* V3Mo2Pd (P4/mmm): PET-MAD-S 1.6 (machine-learned potential) cell volume per atom 14.4 Å^3/atom
* Pb4Zr3O10 (I4/mmm), on the lattice of Ba4Zr3O10: vdW-DF-C09 theoretical bandgap 2.09 eV
* CsZnSbBr6 (P312): r²SCAN+D3(BJ) highest Γ-point phonon frequency of the simulation cell 191.8 1/cm
* Al₂FeY (Cmcm): optB86b-vdW (remark: doubtful: it includes the strain energy of another functional's geometry) formation energy per atom -0.38 eV per atom
* GaIr₂Mn (Fm3̄m): MS-B86bl total magnetic moment per atom 1.01 Bohr magnetons per atom
* PdNbGe (P6₃/mmc): mBEEF formation energy per atom -0.47 eV per atom
* ZnAgCuSiS₄ (I4̄): r²SCAN cell volume per atom 19.3 Å^3/atom
* Nb₆C₂N (P312): PBEsol formation energy per atom -0.74 eV per atom
* ZnGeSb (P3̄m1): PBEsol (remark: without LO-TO splitting) highest phonon wavenumber at q = 0 (without LO–TO splitting) 228 1/cm
* AgNaN₂O₆ (R3̄): LDA (remark: doubtful: it includes the strain energy of another functional's geometry) formation energy per atom -0.88 eV per atom
* VTiS₄ (P2/m): BEEF-vdW (remark: doubtful: it relaxed to a cell whose proportions differ from the given one's by over 8%) total magnetic moment per atom 0.17 Bohr magnetons per atom
* ordered Ta₅Mo₀.₅W₀.₅ (C2/m), -1.5% isotropic strain within the (001) plane: PET-MAD-S 1.6 (machine-learned potential) (remark: without LO-TO splitting) highest phonon wavenumber at q = 0 (without LO–TO splitting) 184 1/cm
* CsCl-type CoSi (Pm3̄m): HSE06 DOS near EF (about ±0.2 eV) 0.099 states/eV per atom, spin polarization around the Fermi energy 48.65 %, largest local spin magnetic moment μ_spin 1.085 Bohr magnetons
* AlSr₂O₃H (I4mm), +3% isotropic strain within the (110) plane: WC theoretical bandgap 3.61 eV
* Hg₆STe₅ (C222): PBEsol (remark: without LO-TO splitting) highest phonon wavenumber at q = 0 (without LO–TO splitting) 228 1/cm
* Ga2AsSb (Pmm2): r²SCAN cell volume per atom 25.7 Å^3/atom
* RuCu2Al (F-43m): PBEsol DOS near EF (about ±0.2 eV) 0.381 states/eV per atom, Fermi-surface average of vF 4.942 10⁵ m/s, Voigt–Reuss–Hill shear modulus 59.72 GPa, VRH Young's modulus 162.1 GPa, elastic tensor component C11 215.4 GPa, elastic tensor component C12 174.9 GPa
* TaWGe2 (Pm): PBEsol formation energy per atom 0.09 eV per atom
* Pd₃S₂ (R32): r²SCAN lowest optical phonon frequency at Γ (imaginary shown as negative) 114.5 1/cm
* zircon-type HfSiO₄: r²SCAN cell volume per atom 10.8 Å^3/atom [experiment: volume = 10.73 Å³/atom (diffraction)]
* Cs₄HFBr₂ (P2/m): r²SCAN theoretical density 3.873 g/cm3, mean nearest-neighbour (NN) spacing 3.248 Å, lattice parameter along the a axis 8.173 Å, unit-cell edge length b 4.722 Å, lattice parameter c 8.357 Å, lattice angle β of the conventional cell 109.0 °
* cubic Mg₂Si, +1% isotropic strain within the (110) plane: SevenNet-0+D3(BJ) (machine-learned potential) strain energy per atom 1.282 meV/atom, ⟨σ∥⟩ (tension positive) 0.978 GPa
* PtCaAs (P6̄m2): HSE06 (remark: doubtful) Fermi-surface average of vF 7.903 10⁵ m/s
* ZnZr₂La (P4/mmm): r²SCAN phonon contribution to the basal-plane electrical resistivity at 300 K 42.55 μΩ-cm, c-axis electron-phonon resistivity at 300 K 79.97 μΩ-cm, electron-phonon coupling parameter 0.534, electron MFP at 300 K 3.719 nm